First-principles data

Compound  Symmetry  Case  Theory  Formation energy per atom [eV per atom]  measured
sulfur dioxide  Aea2, orthorhombic  -  r²SCAN  -1.04  -
Ca4LaV3O13  P21/m  -  r2SCAN+U  -3.12  -
V<sub>48</sub>Ga<sub>15</sub>BC<sub>15</sub>O  P1, triclinic  -  r²SCAN  -0.52  -
hashemite (barium chromate)  -  -  r2SCAN+U  -2.51  formation enthalpy -1446 kJ/mol, or -2.498 eV per atom
Ag<sub>12</sub>Mo<sub>4</sub>O<sub>17</sub>  R-3m, rhombohedral  -  r2SCAN+U  -1.04  -
Y5MnGa3  P63/mcm  -  r²SCAN  -0.45  -
Ni<sub>3</sub>Th<sub>9</sub>O<sub>16</sub>  P-3m1, trigonal  -  r²SCAN  -3.60  -
TiAl<sub>2</sub>Si  P4<sub>2</sub>/mmc, tetragonal  -  r²SCAN  -0.40  -
Bi<sub>3</sub>Fe<sub>5</sub>O<sub>12</sub> garnet  -  -  r2SCAN+rVV10  -1.58  -
V<sub>9</sub>S  Cmcm, orthorhombic  -  r²SCAN  -0.24  -
Ba<sub>3</sub>GaSe<sub>5</sub>  C2/m, monoclinic  -  r2SCAN+rVV10  -1.78  -
CoPt  Cmcm, orthorhombic  -  r²SCAN  -0.11  CoPt (P4/mmm): formation enthalpy -25 kJ/mol (thermochemical compilation)
K2AgSbS3  P213  -  r2SCAN+rVV10  -0.85  -
PdGeTeO6  C2  no spin  r²SCAN  -1.07  -
CdBe<sub>4</sub>Te<sub>5</sub>  I-4, tetragonal  -  r²SCAN  -0.46  -
Hf2SnO5  P21/c  -  HSE06  -3.02  -